First-principles data

CoFe2Mn [#10], (001)-plane biaxial strain: +2%, cell clamped out of plane | DFT-PBE | net magnetization 2.1 μB/atom
Ni3Pd [Fm-3m] | DFT-PBEsol | net magnetization 0.5 μB/atom; vs expt.: Ni0.75Pd0.25 (alloy, Fm-3m): saturation moment per atom = 0.59 μB
RbKFeF4 [P4/mmm] | DFT (r2SCAN) | net magnetization 0.0 μB/atom
Ti2NbVS8 [Pmmm] | DFT-PBE | net magnetization 0.1 μB/atom